Simulation summary

[PBE+D3(BJ)] Mg3 O4 Zn1 in R-3m, rhombohedral: volume = 9.4 Å³/atom
[WC] F1 Sb1 Sn1 in P-6m2, hexagonal: volume = 20.5 Å³/atom
[PBE] CoPt3GeSi3 in Pm, +1.5% uniaxial strain along [100]: volume = 14.8 Å³/atom
[optB88-vdW+U] Cd2Zn2SeSTe2 in P3m1: volume = 28.3 Å³/atom
[SevenNet-l3i5 (machine-learned potential)] O4 Pt1 Ru1 in Cmmm, orthorhombic, +0.5% uniaxial strain along [010]: volume = 11.2 Å³/atom
[MEAM (force field)] Co2 Fe1 Mn1 in P2/m, monoclinic: volume = 11.4 Å³/atom
[BLYP] ZrTiN2 in R-3m: volume = 11.3 Å³/atom
[LDA] cubic tungsten trioxide, +2.4% biaxial strain in the (001) plane: volume = 14.0 Å³/atom [expt.: unstrained WO3 (P21/c): volume = 13.24 Å³/atom (diffraction)]